Computed values

Ba2CeCdO5 (space group Ima2) by HSE06 → calculated band gap 3.99 eV
Ba2CeO4 (space group I4/mmm) by HSE06 → calculated direct band gap 4.45 eV, bandgap calculated with spin–orbit coupling (SOC) 4.12 eV
Cs7Zn12GaSe16 (space group P1), (-1 1 1) facet by r2SCAN+rVV10 → surface energy γ 0.37 J/m^2
HfTa2C2 (space group R-3m), Cu at infinite dilution by PBEsol → enthalpy of dissolution per Cu atom 3.05 eV, enthalpy of solution of Cu at saturation 3.05 eV, volume change per Cu solute atom -2.7 Å³, heat of solution at saturation minus that from the element 0.00 eV
Hf2Sn (space group P63/mmc), neutral Hf vacancy defect by r2SCAN → M_tot(with vacancy) − M_tot(pristine) 0.00 μB
In2Se3 (indium sesquiselenide) (space group P31m), spin polarization neglected by r2SCAN+rVV10 → mean atomic volume 26.9 Å³ per atom; vs experiment: In2Se3 (R-3m): volume 27.85 Å³/atom (diffraction)
ZnSc2Ga2O7 (space group P63mc) by r2SCAN → G 77 GPa, modulus of elasticity 204 GPa
TbNi4B (space group P6/mmm) by r2SCAN → relative area of the {0001} form in the equilibrium morphology 10 %
Co2GaGe (space group P21) by r2SCAN → G 100 GPa, modulus of elasticity 251 GPa
2H-tantalum disulphide by r2SCAN+D4 → calculated density 6.85 g/cm^3, energy above the convex hull of competing phases -15 meV atom⁻¹, DOS(E_F) 0.55 per eV per atom; vs experiment: density 6.86 g/cm³ (hexagonal)
Mn7Ge2Si (space group I4/mmm), (001) surface, slab: large by learned potential, on a structure that it relaxed and DFT didn't → machine-learning force field (MLFF) adsorption energy ΔE_ads of C at a geometry relaxed only with the MLFF 3.19 eV, machine-learning force field (MLFF) adsorption energy ΔE_ads of O at a geometry relaxed only with the MLFF 0.23 eV, ΔΔE_ads(C − O) with both relaxation and energies from a machine-learning interatomic potential and no DFT relaxation 2.95 eV
Y3ZnPO3F2 (space group R-3m) by r2SCAN → formation energy per atom -3.36 eV atom⁻¹